Computed values

HSE06 predicts that monoclinic rhenium(V) chloride [C2/c] has a calculated minimum direct energy gap of 1.38 eV.

PBEsol+DMFT at 600 K, paramagnetic gives tetragonal Cs6V2Cl5F7 [P4/mmm] (double counting: following, kelvin: 600) a band gap of the paramagnetic state from DMFT of 1.8 eV, a largest PM-state long-lived site magnetic moment along one axis calculated with DMFT of 2.0 μ_B and a maximum DMFT instantaneous local moment √⟨m_z²⟩ of 2.08 μ_B.

HSE06 gives orthorhombic perovskite EuHfO3 a calculated minimum direct energy gap of 2.44 eV.

HSE06 gives rhombohedral calcium titanium oxide [R-3c] a calculated bandgap energy of 3.9 eV. Experimentally, CaTiO3 (orthorhombic perovskite, Pnma) has a band gap of 3.5 eV.